We ran DFT-PBEsol on CoNiCu (P3m1, no. 156) and found that its cell volume per atom is 10.7 Å³ per atom.
When SnGeSi2O8 (P3, no. 143) is calculated with DFT-r2SCAN, the cell volume per atom is 18.1 Å³ per atom.
We ran DFT-PBE on Heusler TiFe2Sn (Fm-3m) and found that its cell volume per atom is 14.0 Å³ per atom. Measurements on it find a volume of 14.01 Å³/atom (diffraction).
We ran PBE+D3(BJ) on BiSbSe2Te (C2/m) and found that its cell volume per atom is 29.0 Å³ per atom.
When ScAlO3 (C2/m) is calculated with rigid-ion Morse (force field), the cell volume per atom is 10.9 Å³ per atom. As measured, ScAlO3 (Pnma) has a volume of 9.30 Å³/atom (diffraction).
When Zr2N (P42/mnm, no. 136) is calculated with DFT-PBEsol, the cell volume per atom is 15.7 Å³ per atom.
When HgZnS2 (R3m, no. 160) is calculated with MACE-MPA-0 (machine-learned potential), the cell volume per atom is 23.5 Å³ per atom.
When iron arsenide sulfide (FeAsS) (P21/c, no. 14) is calculated with DFT-PBEsol, the cell volume per atom is 13.8 Å³ per atom. Experimentally, FeAsS (P21/c) has a volume of 14.62 Å³/atom (diffraction).
We ran WC on CsKAgGaF6 (F-43m, no. 216) and found that its cell volume per atom is 16.2 Å³ per atom.
We ran DFT-PBE on Y4CaCdSe8 (F-43m, no. 216) and found that its cell volume per atom is 30.2 Å³ per atom.
When Zn2SeS (P-4m2, no. 115) is calculated with revPBE, the cell volume per atom is 22.3 Å³ per atom.
When calcium metavanadate (CaV2O6) (C2/m, no. 12) is calculated with DFT-PBEsol, the cell volume per atom is 14.5 Å³ per atom.
We ran DFT (LDA) on GeSb2S2Te2 (R3m, no. 160) and found that its cell volume per atom is 25.3 Å³ per atom.
When In2SeS (P63mc, no. 186) is calculated with PBE+D3(BJ), the cell volume per atom is 27.9 Å³ per atom.
We ran MACE-MPA-0 (machine-learned potential) on CaTiO2Te (P3m1, no. 156) and found that its cell volume per atom is 16.6 Å³ per atom.
When GeSi2N4 (P21/m, no. 11) is calculated with PET-MAD-S 1.6+D3(BJ) (machine-learned potential), the cell volume per atom is 10.9 Å³ per atom.
When NbWSi4 (Cmmm, no. 65) is calculated with PET-OMat-S (machine-learned potential), the cell volume per atom is 14.2 Å³ per atom.
We ran MACE-MPA-0 (machine-learned potential) on tritantalum pentanitride (Ta3N5) (Cmcm, no. 63) and found that its cell volume per atom is 12.9 Å³ per atom. When Ta3N5 (Cmcm) is measured, the volume is 12.82 Å³/atom (diffraction).
When Hf3TaSe8 (C2/m, no. 12) is calculated with PBE+D3(BJ), the cell volume per atom is 23.2 Å³ per atom.
We ran DFT-PBEsol on Mg3Zn2O5 (I4/mmm, no. 139) and found that its cell volume per atom is 9.5 Å³ per atom.
We ran DFT-PBE on CaZrO3 (Imma) and found that its cell volume per atom is 13.4 Å³ per atom. In experiments on CaZrO3 (Pm-3m), the volume is 12.99 Å³/atom (diffraction).
We ran PET-OMat-S (machine-learned potential) on MgO (F-43m) and found that its cell volume per atom is 12.3 Å³ per atom. Experimentally, MgO (Fm-3m) has a volume of 9.34 Å³/atom (296 K, diffraction).
When hR6-calcium disilicide is calculated with PET-OMat-S (machine-learned potential), the cell volume per atom is 22.0 Å³ per atom. Measurements on CaSi2 (P-3m1) find a volume of 22.25 Å³/atom (diffraction).
We ran PET-MAD-S 1.6+D3(BJ) (machine-learned potential) on HfSi2N4 (P21/m, no. 11) and found that its cell volume per atom is 12.2 Å³ per atom.
We ran SevenNet-0+D3(BJ) (machine-learned potential) on Ge3Si3P4As2 (Cm, no. 8) and found that its cell volume per atom is 21.0 Å³ per atom.
When TiSeTe (P3m1, no. 156) is calculated with PBE+D3(BJ), the cell volume per atom is 23.0 Å³ per atom.
We ran SevenNet-l3i5 (machine-learned potential) on MgZn2O3 (Cm, no. 8) and found that its cell volume per atom is 12.4 Å³ per atom.
When RbCd2Hg2As3 (P-4m2, no. 115) is calculated with DFT-PBE, the cell volume per atom is 27.3 Å³ per atom.
We ran MACE-MPA-0 (machine-learned potential) on NdMn6Ge6 (P6/mmm, no. 191) and found that its cell volume per atom is 15.1 Å³ per atom.
When TiRuO3 (R3c, no. 161) is calculated with DFT-r2SCAN, the cell volume per atom is 10.3 Å³ per atom.
We ran rev-vdW-DF2 on NiSb2Te4 (R-3m, no. 166) and found that its cell volume per atom is 27.6 Å³ per atom.
We ran MACE-MPA-0 (machine-learned potential) on CoAgCu (P21/m, no. 11) and found that its cell volume per atom is 13.9 Å³ per atom.